DFT results

hybrid DFT (HSE06) run on Sc2S3 (space group Fddd, orthorhombic), (001) surface, 10.9 Å slab finished: calculated minimum vertical band gap = 2.598 eV [experimental value: bulk Sc2S3 (Fddd): band gap = 2.8 eV]
optB88-vdW run on Li2O (space group P4_2/mnm, tetragonal), (101) surface, 10.0 Å slab finished: calculated minimum vertical band gap = 3.118 eV
HISS run on RbTlS (space group P3m1), (11-20) surface, 6.4 Å film finished: calculated minimum vertical band gap = 2.383 eV
r²SCAN+SOC run on In2Al3PAs4 (space group Cm, monoclinic) finished: calculated minimum vertical band gap = 1.514 eV
hybrid DFT (HSE06) run on tetragonal Na3SbS4 (space group P-42_1c, tetragonal), (100) surface, 10.6 Å slab finished: calculated minimum vertical band gap = 3.296 eV
HSEsol+SOC run on cubic double perovskite Cs2KInCl6 finished: calculated minimum vertical band gap = 4.909 eV
HSE06+D3(BJ) run on P (space group P-3m1, trigonal), atomically thin sheet, 1-layer finished: calculated minimum vertical band gap = 3.043 eV [experimental value: P (black phosphorus, monolayer, Cmce): optical gap = 1.75 eV (monolayer, photoluminescence)]
hybrid DFT (HSE06) run on CdHg4SSe4 (space group I-4m2, tetragonal), (100) surface, 4.3 Å slab finished: calculated minimum vertical band gap = 2.018 eV
DFT (LDA) run on BiRhBr6 (space group C2, monoclinic), atomically thin sheet, 2-layer-thick film finished: calculated minimum vertical band gap = 1.388 eV
HISS run on CuInS2, (010) slab, ≈8-Å-thick layer with the outermost S substituted by Se, indices in the ordered crystal's lattice basis finished: calculated minimum vertical band gap = 2.239 eV
hybrid DFT (HSE06) run on Rb2PdP2 (space group Cmcm, orthorhombic) finished: calculated minimum vertical band gap = 2.094 eV
hybrid DFT (HSE06) run on SrGaN (space group P4/nmm, tetragonal), (100) surface, 3.8 Å slab finished: calculated minimum vertical band gap = 1.354 eV
HISS run on BeAg2SnS4 (space group I-42m, tetragonal), (100) surface, 13.1 Å slab finished: calculated minimum vertical band gap = 2.024 eV
hybrid DFT (HSE06) run on CdSbP (space group C2, monoclinic) finished: calculated minimum vertical band gap = 1.356 eV
HSEsol run on Cd3Hg2S3Se2 (space group C2), (100) surface, 9.4 Å film finished: calculated minimum vertical band gap = 2.167 eV
HSE06+D3 run on H3CdSI3 (space group P1, triclinic), atomically thin sheet, 4-layer-thick film finished: calculated minimum vertical band gap = 2.051 eV
DFT (LDA) run on InGaSSe (space group P3m1) finished: calculated minimum vertical band gap = 0.538 eV
hybrid DFT (HSE06) run on MgCd2Te3 (space group Cc, monoclinic) finished: calculated minimum vertical band gap = 2.079 eV
HSEsol run on Rb2TeBr6 (space group I4/m, tetragonal), (101) surface, 6.2 Å slab finished: calculated minimum vertical band gap = 3.255 eV
HSEsol run on Sr2In2O5 (space group C2/m, monoclinic), (100) surface, 14.4 Å slab finished: calculated minimum vertical band gap = 3.180 eV
PBEsol+D3(BJ) run on CaI2 (space group R-3m, rhombohedral), atomically thin sheet, 2-layer-thick film finished: calculated minimum vertical band gap = 4.300 eV
hybrid DFT (HSE06) run on Ge2SSe (space group P2_1/c, monoclinic), atomically thin sheet, 2-layer-thick film finished: calculated minimum vertical band gap = 1.994 eV [experimental value: bulk Ge2SSe (alloy, Pnma): smallest direct gap = 1.38 eV (polarised absorption and photoreflectance)]
hybrid DFT (HSE06) run on Ti2Fe3Sb2 (space group R3m, rhombohedral), (11-20) surface, 10.4 Å slab finished: calculated minimum vertical band gap = 0.569 eV
hybrid DFT (HSE06) run on Cd4HgS4Se (space group Cm), (010) surface, 8.3 Å film finished: calculated minimum vertical band gap = 2.284 eV
PBEsol+D3(BJ) run on Cs2CaCdI6 (space group P-3m1, trigonal), (10-10) surface, 14.3 Å slab finished: calculated minimum vertical band gap = 2.496 eV
DFT-PBEsol run on LiTlZnSe2 (space group C2/m), (110) surface, 11.6 Å film finished: calculated minimum vertical band gap = 1.615 eV
DFT (r2SCAN) run on CsSrSbBr6 (space group P312, trigonal), (11-20) surface, 11.4 Å slab (remark: doubtful: the cells may differ in a second way, such as a distortion that only some of them made, so their differences needn't come from the stated change) finished: calculated minimum vertical band gap = 2.804 eV
HSEsol run on BaCa3Se4 (space group P4/mmm, tetragonal), (110) surface, 6.1 Å slab finished: calculated minimum vertical band gap = 3.030 eV
hybrid DFT (HSE06) run on Y4ScSb5 (space group I4/m, tetragonal), (100) surface, 4.8 Å slab finished: calculated minimum vertical band gap = 0.763 eV
hybrid DFT (HSE06) run on Ca3InN3 (space group P6_3/m, hexagonal), (0001) surface, 12.5 Å slab finished: calculated minimum vertical band gap = 1.801 eV
optB86b-vdW run on Mg6SSe5 (space group C2/m, monoclinic), (010) surface, 17.2 Å slab finished: calculated minimum vertical band gap = 1.174 eV
DFT (LDA) run on Ba2TlPCl2 (space group P-6m2), (11-20) surface, 8.9 Å film finished: calculated minimum vertical band gap = 0.413 eV